First-principles data

Experiment gives PbS (Fm-3m) a Poisson's ratio of 0.27 (polycrystal), a longitudinal speed of sound of 3.75 km/s (298 K), a transverse speed of sound of 1910 m/s (NaCl type) and a Debye temperature of 225 K (cubic NaCl, calorimetric, three-dimensional Debye fit, 50 K to room temperature). galena (lead(II) sulfide) (Fm3̄m, No. 225) was studied in DFT-PBEsol, where its ν (Hill average) equals 0.266, its longitudinal sound velocity v_l (polycrystalline) equals 3.667 km s⁻¹, its transverse sound velocity v_t of the polycrystalline aggregate equals 2.070 km s⁻¹ and its Debye temperature from elastic constants equals 232.5 K. Experimentally, Ge (Fd-3m) has a Poisson's ratio of 0.28, a microindentation hardness of 7.644 GPa, a longitudinal speed of sound of 5400 m/s, a transverse speed of sound of 3.2 km/s (cubic) and a Debye temperature of 374 K (compiled low-temperature limit). diamond-cubic germanium was studied in DFT-r2SCAN, where its ν (Hill average) equals 0.196, its H_V (empirical estimate) equals 8.168 GPa, its longitudinal sound velocity v_l (polycrystalline) equals 5.209 km s⁻¹, its transverse sound velocity v_t of the polycrystalline aggregate equals 3.203 km s⁻¹ and its Debye temperature from elastic constants equals 370.7 K. Within DFT-PBE, vacancy-ordered double perovskite cesium zirconium iodide is found to have a ν (Hill average) of 0.276, a longitudinal sound velocity v_l (polycrystalline) of 1.760 km s⁻¹, a transverse sound velocity v_t of the polycrystalline aggregate of 0.979 km s⁻¹ and a Debye temperature from elastic constants of 88.82 K. cubic ordered BaSe₀.₇₅S₀.₂₅ (Pm3̄m, No. 221) was studied in DFT-PBE, where its ν (Hill average) equals 0.254, its longitudinal sound velocity v_l (polycrystalline) equals 3.752 km s⁻¹, its transverse sound velocity v_t of the polycrystalline aggregate equals 2.155 km s⁻¹ and its Debye temperature from elastic constants equals 215.8 K.